When YBi$_2$S$_4$Cl in C2/m (at 1.5 GPa) is calculated with mBEEF, the calculated band gap is 2.18 eV. When Cr$_4$Mo$_2$NbZrC$_4$ in I4mm (at 7.5 GPa) is calculated with LDA, the calculated band gap is 0.00 eV. When Y2Cr2C3 in C2/m is calculated with HSEsol, the calculated band gap is 0.00 eV. When PbHf$_3$ in Cmcm is calculated with r2SCAN, the calculated band gap is 0.00 eV. When Al$_4$CuNiMo$_2$ in Amm2 is calculated with HSE06, the calculated band gap is 0.00 eV. When IrFe$_3$Sc$_2$ in R-3m (spins up-up-down) is calculated with LDA+SOC, the calculated band gap is 0.00 eV. We ran LDA on NbCa$_2$O$_3$ in C2/m (remark: doubtful: a missing or small moment may come from starting with too little spin, or none) and found that its calculated band gap is 0.00 eV. When In2AlGaP2As2 in Cmm2 is calculated with HSE06, the calculated band gap is 1.53 eV. When γ-GeTe (at 2 GPa) is calculated with HSE06 (remark: doubtful), the calculated band gap is 0.27 eV. In experiments on GeTe (distorted rock salt, R3m) at ambient pressure, the band gap is 0.6 eV. When Sn$_2$Os$_5$Si in I4/mmm is calculated with HSE06, the calculated band gap is 0.00 eV. We ran PBEsol on CoFe$_5$MnGe in P2/m and found that its calculated band gap is 0.00 eV. When Chevrel-phase Mo$_3$S$_4$ is calculated with HSEsol, the calculated band gap is 0.00 eV. As measured, it has a band gap of 0 eV (Mo6PbS8 type, a metal, no gap).